Calculated properties

When LuLaP$_{2}$ [P4/mmm, No. 123] is calculated with r²SCAN, the lattice constant a is 4.124 Å, the lattice constant c is 5.814 Å, the density is 6.312 g/cm³ and the mean distance to the nearest neighbour is 2.907 Å.
When Y3Ni3Zn2N2 [R-3m] is calculated with GGA-PBEsol, the volume is 15 Å³ per atom.
We ran DFT-LDA on AuTa [Cmme, No. 67] and found that its density of states within about 0.2 eV of the Fermi level is 0.707 states/eV per atom and its mean Fermi velocity is 4.815 10⁵ m/s.
When Ru$_{2}$LaGeSi [I4mm, No. 107] (+2.25% biaxial strain parallel to (001), zero out-of-plane strain) is calculated with r²SCAN, the density of states within about 0.2 eV of the Fermi level is 0.413 states/eV per atom, the energy relative to the unstrained cell is 19.38 meV/atom and the mean in-plane stress, positive in tension is 7.312 GPa.
We ran r²SCAN on Ca5Cd [C2/m] and found that its density of states within about 0.2 eV of the Fermi level is 0.959 states/eV per atom, its shear modulus (Hill average) is 7.06 GPa, its Young's modulus (Hill average) is 18.48 GPa, its Poisson's ratio (Hill average) is 0.308, its longitudinal speed of sound in a polycrystal is 3.344 km/s and its transverse speed of sound in a polycrystal is 1.762 km/s.
We ran rVV10 on RhC$_{6}$N$_{6}$H$_{3}$ [P-31m, No. 162] (biaxially strained by -1.2% in the (0001) plane) (remark: doubtful) and found that its hole mass (harmonic mean over directions) is 3.015 m_e.
When Ag$_{3}$Co$_{6}$Ru [P3m1, No. 156] (+3.6% [1-100] uniaxial strain, lateral dimensions fixed) is calculated with GGA-PBEsol, the mean distance to the nearest neighbour is 2.486 Å, the shortest distance from Co to its first shell of neighbours is 2.375 Å and the longest distance from Co to its first shell of neighbours is 2.766 Å.
When Lu$_{6}$CN$_{2}$ [C2/m, No. 12] is calculated with HSE, the calculated band gap is 0.0 eV.
When C$_{14}$H$_{14}$N$_{4}$O$_{6}$ [P-1, No. 2] (pressurized to 6 GPa) is calculated with rVV10, the volume is 7 Å³ per atom. Experiment gives C14H14N4O6 (P-1) at ambient pressure a volume of 9.58 Å³/atom (150 K, diffraction).
We ran r²SCAN on LiNa$_{5}$SbAs [R3m, No. 160] and found that its volume is 26 Å³ per atom.
We ran mBEEF on Ti$_{5}$LuHfSc [Amm2, No. 38] and found that its density of states within about 0.2 eV of the Fermi level is 0.828 states/eV per atom.
When Bi$_{3}$Zn$_{2}$Mg$_{2}$K [R-3m, No. 166] is calculated with TASK, the calculated smallest direct gap is 0.450 eV.